Computed values

crystal & symmetry & system & method & remark & result & observed \\
\hline
K$_{5}$AuBi$_{2}$ & R$\bar{3}$m & - & PBEsol & without LO-TO splitting & highest Γ-point phonon frequency 146 cm^-1 & - \\
orthorhombic BaSi2 & Pnma & +0.8% biaxial strain in the (010) plane & PBEsol & without LO-TO splitting & highest Γ-point phonon frequency 485 cm^-1 & BaSi2 (orthorhombic, Pnma): highest zone-centre phonon 486 cm⁻¹ (film, Raman microscopy) \\
ordered Cd$_{0.5}$Zn$_{0.5}$SiP$_{2}$ & I$\bar{4}$ & - & r2SCAN+D3(BJ) & - & heat of formation -0.3 eV/atom & - \\
Sc$_{2}$Zr$_{2}$CoNiZn$_{2}$ & I4mm & at 2 gigapascals & PBEsol & - & V/N 16 Å^3/atom & - \\